First-principles data

BEEF-vdW, on RPBE's structures gives the (1 0 0) surface of kingstonite (Rh$_3$S$_4$) a BEEF-vdW hydrogen adsorption energy E$_{ads}$ of -0.48 eV, a BEEF-vdW sulfur adsorption energy E$_{ads}$ of -0.78 eV and a difference in adsorption energies ΔE$_{ads}$(H) − ΔE$_{ads}$(S) at the BEEF-vdW level of 0.30 eV.

r2SCAN+rVV10 predicts that In$_3$Te$_2$Se$_2$ in R$\bar{3}$m, no. 166 has a density ρ of 6.38 g cm⁻³, an E$_{hull}$ (compound itself excluded from the hull) of 47 meV/atom, a cohesion energy of 3.12 eV/atom and a total density of states (TDOS) at E$_F$ of 0.16 per eV per atom.

DFT (r2SCAN) predicts that Na$_2$PdO$_2$ in Immm, no. 71 has an E$_f$ of -1.24 eV/atom.

the study of doping limits (r2SCAN+rVV10, against HSE06's band edges) predicts that CsYHgTe$_3$ in Cmcm, no. 63 has an n-type pinning energy below the CBM of 0.42 eV and a p-type pinning level E$_{pin}$ − E$_{VBM}$ of -0.28 eV.

r2SCAN+rVV10 predicts that CsCeCdTe3 in Cmcm has a B$_0$ of 20 GPa.

DFT (r2SCAN) gives Ti$_2$VIn in P4/mmm, no. 123 a density ρ of 6.24 g cm⁻³, an E$_{hull}$ (compound itself excluded from the hull) of -21 meV/atom, a cohesion energy of 4.30 eV/atom and a total density of states (TDOS) at E$_F$ of 0.67 per eV per atom.

G0W0@r2SCAN gives γ′-gallium(II) selenide (start: r²SCAN) a lowest direct r2SCAN+G0W0 bandgap of 2.09 eV and a direct QP gap minus fundamental QP gap (G_0W_0 from r2SCAN) of 0.00 eV. As measured, GaSe (mixed γ-ε) has a smallest direct gap of 2.13 eV (single crystal, 1.5 K, at zone centre, mixed γ-ε stacking, exciton series fit).

DFT (r2SCAN) gives holmium(III) oxide (Ho$_2$O$_3$) in C2/m, no. 12 a V/N of 13.4 Å^3/atom. Experiment gives Ho2O3 (Ia-3) a volume of 14.80 Å³/atom (diffraction).

DFT (r2SCAN) predicts that the (11$\bar{2}$1) surface of NiPdSi in P$\bar{6}$2m, no. 189 (remark: on the NiSi side of (11−21), C next to Ni, O to Ni and Si) has an E$_{FS}$(CO$_2$ dissociation, adjacent fragments, r²SCAN) of -1.53 eV.

HSEsol gives Sr$_2$HfS$_4$ in Pbam, no. 55 a calculated E$_g$ of 2.26 eV.

DFT (r2SCAN) predicts that the (02$\bar{2}$1) surface of Mo$_6$Fe$_7$ μ phase has a surface energy σ of 2.77 J/m².

DFT (r2SCAN) gives La$_3$IrSn in Pnma, no. 62 a B$_0$ of 50 GPa.